Computed values

crystal & symmetry & method & remark & formation enthalpy [eV per atom] & experiment \\
\hline
GaAlNP & R3m & GGA-PBEsol & doubtful: it includes the strain energy of another functional's geometry & -0.55 & - \\
Cu$_3$Ni & #47 & GGA-PBE & doubtful: it includes the strain energy of another functional's geometry & 0.03 & - \\
AuCu$_3$Pd$_2$Sn$_6$ & #146 & r²SCAN & - & -0.19 & - \\
AsCa$_4$SbSe & #156 & SevenNet-0 (machine-learned potential) & - & -1.23 & - \\
hexagonal Cl$_3$La & - & LDA & - & -2.68 & formation enthalpy -253.1 kcal/mol (298 K) \\
HfN & #194 & GGA-PBE & - & -1.70 & HfN (Fm-3m): formation enthalpy -1.938 eV/atom (298 K) \\
GeNi$_4$Si$_3$ & #146 & MS2 & doubtful: it includes the strain energy of another functional's geometry & -0.26 & - \\
InSe & #160 & PBEsol+D3(BJ) & doubtful: it includes the strain energy of another functional's geometry & -0.42 & formation enthalpy -118 kJ/mol (rhombohedral, 298 K) \\
PbS$_3$Sn$_2$ & #164 & GGA-PBEsol & doubtful: it includes the strain energy of another functional's geometry & -0.58 & - \\
C$_3$NbTa$_2$ & #71 & PET-OMAD-S (machine-learned potential) & - & -0.67 & - \\
Al$_2$Ga$_9$InN$_{12}$ & #8 & r²SCAN & doubtful: it includes the strain energy of another functional's geometry & -0.72 & - \\
SnGe3Si4C8 & R3m & PET-MAD-S 1.6 (machine-learned potential) & - & 0.12 & - \\
Ga$_3$InSb$_4$ & #215 & r²SCAN & doubtful: it includes the strain energy of another functional's geometry & -0.23 & - \\
CsGaS$_2$-mC16 & #15 & PBE+D3(BJ) & doubtful: it includes the strain energy of another functional's geometry & -1.14 & - \\
N$_3$NbTaV & #38 & GGA-PBE & doubtful: it includes the strain energy of another functional's geometry & -1.14 & - \\
Cd$_3$Mg$_3$S$_5$Se & #157 & GGA-PBE & - & -1.01 & - \\
CuInSSe & #160 & GGA-PBE & - & -0.42 & - \\
Li3AgPCl & R3m & WC & doubtful: it includes the strain energy of another functional's geometry & -0.70 & - \\
AlHf$_3$N$_2$ScZr & #156 & GGA-PBEsol & - & -1.06 & - \\
As$_4$Be$_3$LaY & #187 & WC & - & -0.48 & - \\
As$_4$Ga$_5$P & #160 & LDA & doubtful: it includes the strain energy of another functional's geometry & -0.34 & - \\
Mo$_3$S$_2$Se$_3$Te$_3$W & #6 & LDA & doubtful: it includes the strain energy of another functional's geometry & -0.60 & - \\
KLiNb$_2$O$_6$ & #146 & GGA-PBEsol & - & -2.61 & - \\
C$_4$CuIrRb$_4$ & #164 & MACE-MPA-0 (machine-learned potential) & - & 0.10 & - \\
SnGeSi2O8 & Cmm2 & PBEsol+D3 & - & -2.20 & - \\
Ba$_2$BiCaN & #123 & PBE+D4 & - & -0.82 & - \\
CsNaPdI2Br4 & I-4m2 & PET-MAD-S 1.6 (machine-learned potential) & - & -1.08 & - \\
NbSe$_8$TaTiV & #2 & GGA-PBE & doubtful: it includes the strain energy of another functional's geometry & -0.71 & - \\
AlAs$_2$Bi$_2$Ga$_3$ & #6 & r²SCAN & doubtful: it includes the strain energy of another functional's geometry & -0.18 & - \\
Al$_2$AsGa$_2$Sb$_3$ & #42 & PET-MAD-S 1.6 (machine-learned potential) & - & -0.30 & - \\
RbAsF6 & R-3 & PET-MAD-S 1.6+D3(BJ) (machine-learned potential) & - & -2.70 & - \\
Ge$_5$Si$_9$ & #5 & PET-MAD-S 1.6 (machine-learned potential) & - & 0.00 & - \\